Calculated properties

At the r2SCAN with independent particles and r2SCAN's gap, at 589 nm level, rhombohedral LiVO3 [R3c] (gap: own, wavelength: 589, thickness: 500) shows a refractive index at 589 nm, if that lies below the direct gap of 2.82 and a birefringence at 589 nm, if that lies below the direct gap of 0.500.
At the PET-MAD scaled to r2SCAN, in a cluster expansion on structures that the potential relaxed and DFT didn't level, tetragonal ZrIn [P4/mmm] shows a disordering temperature by a learned potential's cluster expansion, scaled to DFT of 3722 K, a share of antisites at 1000 K by a learned potential's cluster expansion, scaled to DFT of 0.0 % and an ordering energy by a learned potential's cluster expansion, scaled to DFT of 203 meV per atom.
According to r²SCAN, HfZr4C5 [I4/m] has a density of 7.73 g/cm³, an energy above competing phases of 2 meV/atom, a cohesive energy of 7.74 eV/atom and a states at Fermi level of 0.13 per eV per atom.
At the optB86b-vdW level, beta-SnSe [Cmcm] shows a magnetic moment of 0.0 μB per atom.
According to r²SCAN, VMo2P [I-42m] has a spin polarisation of the current, negative for the minority spin of 0.0 %, a lowest plasma frequency of any direction of 1.82 eV, a highest plasma frequency of any direction of 1.92 eV, a resistivity times mean free path of 27.4 10⁻¹⁶ Ω m², a resistivity times mean free path, along the best axis of 26.7 10⁻¹⁶ Ω m² and a resistivity times mean free path, along the worst axis of 28.9 10⁻¹⁶ Ω m².
According to PBE, triclinic CsAlGe2Te6 [P1] has a volume of 38 Å³ per atom.
At the r²SCAN level, hexagonal NaPd3Tl5 [P6/mmm] shows a magnetic moment of 0.0 μB per atom.
According to r2SCAN+rVV10, tetragonal YB2C2 [P4/mbm] has a width of the clear window above the lowest plasmon of 0.00 eV, a width of the hyperbolic range of photon energy of 0.13 eV, a chroma C* of 19, a lightness L* of 58, a redness a* of 17 and a yellowness b* of 9.
At the HSE06 level, rhombohedral Li2ZrTeO6 [R3] shows a formation energy of -2.2 eV per atom.
At the r2SCAN+rVV10 level, tetragonal Na2PdP2 [P4/mbm] shows a formation energy of -0.6 eV per atom.
According to HSE06, monoclinic Bi2I5Cl [Cm] has a theoretical least direct gap of 2.46 eV.
According to r²SCAN, orthorhombic LiBa2CuP2 [Pnma] has a magnetic moment of 0.0 μB per atom.
According to HSE06, Na3LuTiO5 [C2/m] (remark: without LO-TO splitting) has a highest zone-center phonon of 624 cm⁻¹.
At the PBEsol level, La4YAcIn2 [I4/mmm] shows a formation energy of -0.3 eV per atom.
According to r2SCAN, of the electrons alone, at long wavelengths, orthorhombic Na2W2O7 [Cmce] has a refractive index of 1.758 and a birefringence of 0.200.
At the PBE level, rhombohedral Li3Cu3P2 [R3m] shows a formation energy of -0.4 eV per atom.
According to HSE06, Pb2YTaO6 [Fm-3m] has a theoretical least direct gap of 3.39 eV.
At the PBE, for the best-conducting or the mean polarisation level, CsCl-type CuBe (wavelength: 800, thickness: 10) shows an energy of the lowest plasmon for the best-conducting or the mean polarisation of 3.02 eV.
At the HSE06 level, orthorhombic LiBaInAs2 [Cccm] shows a theoretical band gap of 0.6 eV.
At the isotropic Eliashberg theory in PBEsol level, tetragonal HfNb4MoSn2 [P-4m2] shows a superconducting temperature by isotropic Eliashberg theory of 20.9 K.
According to a learned potential, which relaxed it where DFT didn't, cubic SiB4As3 [P-43m] has a volume, as a learned potential alone relaxes it of 13.34 Å³ per atom, a formation energy, as a learned potential alone relaxes it of 0.006 eV per atom and an energy above rivals, as a learned potential alone relaxes it of 164 meV per atom.
At the HSE06 level, β-SnB4O7 shows a theoretical least direct gap of 5.46 eV.
At the PBEsol level, hexagonal NiPdSi [P-62m] shows a resistivity at 300 K of a square wire 8 nm wide of 35.5 μΩ cm.
At the r2SCAN+rVV10 level, O3-NaRhO2 shows a theoretical band gap of 1.7 eV. When NaRhO2 (R-3m) is measured, the band gap is 1.8 eV (298 K, UV-vis diffuse reflectance).
According to r2SCAN+rVV10, tetragonal Ca2ZnN2 [I4/mmm] has a density of 3.65 g/cm³, an energy above competing phases of -113 meV/atom and a cohesive energy of 4.05 eV/atom.
According to PBEsol, from the optical spectrum, Ca4ZrPt2Ag2 [I4/mmm] (wavelength: 633, thickness: 10) has a plasma energy of the free electrons of 3.93 eV.
According to r²SCAN, CdHTeF [P6cc] has a volume of 23 Å³ per atom.
According to r²SCAN, orthorhombic NaTaO3 [Pnma] has a density of 7.15 g/cm³, an energy above competing phases of -56 meV/atom and a cohesive energy of 6.41 eV/atom. As measured, it has a density of 7.119 g/cm³ (perovskite type, X-ray cell volume).
At the PBEsol level, tetragonal Na2Au [I4/mcm] shows a resistivity at 300 K of a square wire 8 nm wide of 7.0 μΩ cm.
At the r²SCAN level, GeB2O5 [Pna21] shows a density of 2.89 g/cm³, an energy above competing phases of 44 meV/atom and a cohesive energy of 6.04 eV/atom.
According to r²SCAN, NbPdSi [Pnma] has a share of sunlight that a flat surface absorbs of 46 %, a plasmonic quality −ε1/ε2 at 633 nm of 0.00, a reflectance at 633 nm of 52 %, a transmittance of daylight through a film 10 nm thick of 20 %, a contrast of the reflectance between polarisations at 633 nm of 6 points and a ratio of the second-greatest to the greatest of the three principal plasma energies of 0.97.
According to HSE06, monoclinic In2GeSiO6 [C2] has a volume of 13 Å³ per atom.